With DFT (r2SCAN), we obtain for ZnPdPtCo [Pmm2] ((100)-plane biaxial strain: +2%) a magnetic moment of 0.63 μ_B/atom. Calculations on Pt<sub>3</sub>V<sub>2</sub>SSe<sub>9</sub> [P3m1] with optB88-vdW yield a magnetic moment of 0.17 μ_B/atom. With DFT (r2SCAN), we obtain for InAl [Cmmm] (remark: doubtful: it includes the strain energy of another functional's geometry) an E<sub>form</sub> of 0.25 eV per atom. Experiment gives SiC (P63mc) a volume of 10.34 Å³/atom (diffraction). With DFT (PBE), we obtain for wurtzite silicon carbide an atomic volume of 10.5 A^3/atom. With DFT (PBE), we obtain for BeCo [Pm-3m] a bulk modulus B<sub>0</sub> of 198 GPa. Calculations on Pb<sub>2</sub>SSe [R-3m] ((0001)-plane biaxial strain: +0.75%) with DFT (PBE) yield an ε<sub>zz</sub> (z normal to the (0001) plane) of -0.749 %. With DFT (r2SCAN), we obtain for TiAl<sub>2</sub>BaO<sub>6</sub> [R32] a CBM effective mass of 1.08 m0. Calculations on spinel magnesium indium oxide with HSE06@PBE yield a calculated lowest direct bandgap of 3.255 eV. With PW91, we obtain for zinc-blende SiGe [F-43m] a G<sub>Hill</sub> of 54.93 GPa, an isotropic Young's modulus in the Voigt–Reuss–Hill (VRH) scheme of 132.2 GPa, an elastic stiffness c11 of 129.3 GPa, an elastic stiffness c12 of 46.62 GPa and an elastic stiffness c44 of 66.44 GPa. Calculations on TiGeSi<sub>4</sub>N<sub>8</sub> [F-43m] with GLLB-SC (remark: doubtful) yield a CBM effective mass of 2.33 m0. In the lab, unstrained TlScS2 (P63/mmc) shows a band gap of 1.51 eV (optical). With hybrid DFT (HSE06), we obtain for TlScS<sub>2</sub> [P6<sub>3</sub>/mmc] ((10-10)-plane biaxial strain: +2.4%) a calculated bandgap energy of 1.41 eV. With PBE+D3(BJ), we obtain for Bi<sub>2</sub>SnSb<sub>2</sub>Te<sub>7</sub> [P-3m1] (under 1.5 GPa pressure) a volumetric strain of -3.203 %.